With r²SCAN+D3(BJ), we obtain for monoclinic Nb1 S4 Te4 W3 [Pm] a shortest Nb–neighbor distance in the first coordination shell of 2.411 Å and a longest Nb–neighbour distance in the first coordination sphere of 2.411 Å. With MACE-MPA-0 (machine-learned potential), we obtain for tetragonal Co1 Hf1 Ni1 Si2 [I-4m2] (+3% uniaxial strain along [001]) a mean atomic volume of 13.7 A^3/atom. Calculations on eta-Zr4Ru2N (at 16 GPa) with DFT (PBEsol) yield a mean atomic volume of 15.3 A^3/atom. With DFT-LDA, we obtain for trigonal Cr1 N6 Nb4 Ta1 [P3m1] (on the lattice of TiTaNb4N6) a near-Fermi-level density of states (DOS, window half-width ≈ 0.4 eV) of 0.315 states/eV per atom and a maximum site-projected spin moment of 0.001 μB. Calculations on In5P4As [I-4m2] (+1.5% biaxial strain in the (001) plane, other dimensions held) with PBE+D4 yield an energy difference ΔE with respect to the unstrained lattice of 5.023 meV per atom and an avg. in-plane stress (+ = tension) of 1.938 GPa. With DFT (PBE), we obtain for monoclinic Al1 Mo2 N4 W1 [Cm] (+0.75% biaxial strain in the (001) plane) a calculated bandgap of 0.00 eV. Calculations on Mg4MnO5 [I4/mmm] (+2% biaxial strain in the (001) plane) with DFT (PBE) yield a magnetic moment of 0.49 μ_B/atom. Calculations on trigonal S4 Sn1 Ti1 [P-3m1] (+1.6% biaxial strain in the (0001) plane) with PBE+D3(BJ) (remark: without LO-TO splitting) yield an ω_max(Γ) of 361 1/cm. In experiments on TiOF2 (cubic, Pm-3m) at ambient pressure, the band gap is 2.97 eV (powder, UV-Vis diffuse reflectance). Calculations on tetragonal titanium oxyfluoride [P4/mmm] (at 3 GPa) with GW (G0W0@LDA) (remark: doubtful: the step to a band edge, which was taken from another method's bands, may not hold here) yield a calculated bandgap of 4.21 eV. With PBEsol+SOC, we obtain for a sheet of ordered AlSe0.5S0.5 a conduction band minimum below the vacuum level of 4.07 eV. With MACE-MPA-0 (machine-learned potential), we obtain for rhombohedral ordered MgS0.5Se0.5 [R-3m] a second-order elastic constant C44 of 44.47 GPa, a Poisson's ratio (Voigt–Reuss–Hill average) of 0.230, a v_L (polycrystal) of 6.116 km/s, a transverse acoustic velocity v_T in polycrystalline form of 3.621 km/s and a Debye temperature Θ_D from the average sound velocity of 445.7 K. In experiments on Mo (Im-3m), the shear modulus is 119.64 GPa (polycrystal, 298 K), the Young's modulus is 324 GPa (bcc), the C11 is 460 GPa (single crystal, 293 K, ultrasonic) and the C12 is 176 GPa (bcc, single crystal, 298 K). With DFT (PBE), we obtain for bcc molybdenum a near-Fermi-level density of states (DOS, window half-width ≈ 0.2 eV) of 0.628 states/eV per atom, a ⟨v_F⟩ of 7.729 10⁵ m/s, a Voigt–Reuss–Hill shear modulus of 117.0 GPa, a VRH-averaged elastic modulus E of 305.2 GPa, a second-order elastic constant C11 of 459.1 GPa and a second-order elastic constant C12 of 159.7 GPa. Calculations on monoclinic Cr1 Cs1 P2 Se7 [C2] (-0.5% uniaxial strain along [100]) with DFT (PBEsol) yield a calculated bandgap of 0.77 eV. With PW91, we obtain for orthorhombic ordered Sn2.25Si0.75O4 [C222] (remark: doubtful: it includes the strain energy of another functional's geometry) a heat of formation of -1.77 eV/atom. With DFT (PBEsol), we obtain for tetragonal Al2 Cu1 Pt1 [P4/mmm] a near-Fermi-level density of states (DOS, window half-width ≈ 0.2 eV) of 0.285 states/eV per atom and a ⟨v_F⟩ of 7.885 10⁵ m/s. Calculations on trigonal Mo2 S7 Se1 Sn2 [P3m1] with DFT-LDA (remark: doubtful: it includes the strain energy of another functional's geometry) yield a heat of formation of -0.51 eV/atom. With AM05, we obtain for monoclinic C2 Ta1 W1 [C2/m] (-2.25% biaxial strain in the (001) plane) a near-Fermi-level density of states (DOS, window half-width ≈ 0.2 eV) of 0.356 states/eV per atom. Experiment gives unstrained Bi8 Te9 (R-3m) a volume of 34.02 Å³/atom (diffraction). Calculations on rhombohedral Bi8 Te9 [R-3m] (+2.25% biaxial strain in the (0001) plane) with PBE+D3(BJ) yield a mean atomic volume of 34.4 A^3/atom. Experimentally, Zr0.5Ti0.5O2 (alloy, Pbcn) at ambient pressure has a band gap of 3.65 eV (diffuse reflectance at room temperature). Calculations on tetragonal ordered Zr0.5Ti0.5O2 [P-4m2] (at 6 GPa) with DFT (PBE) yield a calculated direct band gap of 2.406 eV. Calculations on orthorhombic Ge1 O7 Sc2 Zr1 [Cmc21] with DFT (PBEsol) (remark: doubtful: it includes the strain energy of another functional's geometry) yield a heat of formation of -2.88 eV/atom. Experiment gives GaTaO4 (P2/c) a band gap of 4.61 eV (powder, diffuse reflectance). Calculations on monoclinic gallium tantalate [C2] with HSE06@PBE yield a calculated bandgap of 5.39 eV. Calculations on rhombohedral Ba1 Ca1 Cl2 F2 [R3m] with SevenNet-l3i5 (machine-learned potential) yield a Voigt–Reuss–Hill shear modulus of 10.74 GPa, a VRH-averaged elastic modulus E of 29.08 GPa, a second-order elastic constant C11 of 54.07 GPa, a second-order elastic constant C12 of 35.69 GPa, a second-order elastic constant C13 of 18.32 GPa and a second-order elastic constant C33 of 50.12 GPa. Calculations on rhombohedral Co2 Fe2 Ni1 [R3m] (-1.5% biaxial strain in the (0001) plane) with DFT (PBE) yield a strain component in the direction normal to (0001) of 0.837 %. Calculations on Mn2PtNi [Cmmm] with DFT (PBE) yield a near-Fermi-level density of states (DOS, window half-width ≈ 0.2 eV) of 0.590 states/eV per atom, a ⟨v_F⟩ of 4.098 10⁵ m/s, a spin polarisation of the electronic states near the Fermi level of -30.65 % and a maximum site-projected spin moment of 3.611 μB.